DFT results

Q: What does TPSS give for YAl3O6 in R3 (remark: doubtful)?
A: The orientationally averaged effective hole mass (harmonic average) is 1.051 m_0.

Q: What does PBEsol give for CrTiCN in Cm?
A: The minimum distance from Ti to its nearest neighbors is 2.083 Å and the longest Ti–neighbour distance in the first coordination sphere is 2.112 Å.

Q: What does HSE06 give for BaTiO3 in Amm2?
A: The theoretical lowest direct bandgap is 4.348 eV.
In experiments on BaTiO3 (P4mm), the smallest direct gap is 3.05 eV (298 K, optical absorption).

Task: estimate the LDA result for ordered W0.75Mo0.25SeTe in Pm ([100] axis strained uniaxially by -1.2%) (remark: doubtful).
Answer: orientationally averaged effective hole mass (harmonic average) 1.259 m_0

Task: estimate the PET-OMat-S (machine-learned potential) result for a two-dimensional crystal of ordered Bi2S0.5Se2.5.
Answer: heat of formation -0.38 eV/atom

Q: What does rev-vdW-DF2 give for hexagonal Ge2Sb2Te5 in P-3m1 (-1% uniaxial strain along [11-20])?
A: The mean lateral strain ε_lat is 0.302 %.

Q: What does r2SCAN give for Cu2CdSnO4 in C2/m (-0.75% biaxial strain parallel to (001))?
A: The strain energy is 1.256 meV atom⁻¹ and the avg. in-plane stress (+ = tension) is -1.744 GPa.

Task: estimate the PBE result for ordered Ta0.5Nb0.5 in Pm-3m.
Answer: N(E) within ~0.2 eV of EF 1.503 states/eV per atom and average band velocity magnitude at EF 5.250 10⁵ m/s

Q: What does rev-vdW-DF2 give for PbTiCSe in P3m1?
A: The atomic volume is 20.7 Å3/atom.

Task: estimate the PBEsol result for a two-dimensional crystal of ordered SnS0.5Se0.25Te0.25 (with the lattice vectors of Ge4S2SeTe).
Answer: average nearest-neighbour interatomic distance 2.691 Å, height difference Δz between the highest and lowest atoms 3.446 Å and mean radius of the first coordination shell around the tin site 2.735 Å

Q: What does r2SCAN give for Ag2Au7Sn3 in P3m1 (remark: doubtful: it includes the strain energy of another functional's geometry)?
A: The heat of formation is 0.01 eV/atom.

Q: What does WC give for SrPbTi2O6 in I-42m (remark: doubtful: it includes the strain energy of another functional's geometry)?
A: The heat of formation is -2.82 eV/atom.

Task: estimate the r2SCAN result for Nb2W2Mo in Cm (+3% biaxial strain parallel to (001)).
Answer: longest W–neighbour distance in the first coordination sphere 2.863 Å and out-of-plane strain ε⊥ for the (001) orientation -2.677 %

Q: What does AM05 give for Mg7Ti in P-6m2 (-0.75% biaxial strain parallel to (0001))?
A: The N(E) within ~0.2 eV of EF is 0.676 states/eV per atom, the DOS spin polarization near EF is 6.89 % and the largest on-site spin moment is 1.203 Bohr magnetons.

Task: estimate the PBE result for CaC2-type yttrium dicarbide (+3% biaxial strain parallel to (100)).
Answer: atomic volume 14.6 Å3/atom
In experiments on unstrained YC2 (I4/mmm), the volume is 13.95 Å³/atom (diffraction).

Q: What does PBEsol give for ScAlTe2H2 in Pmm2?
A: The atomic volume is 16.8 Å3/atom.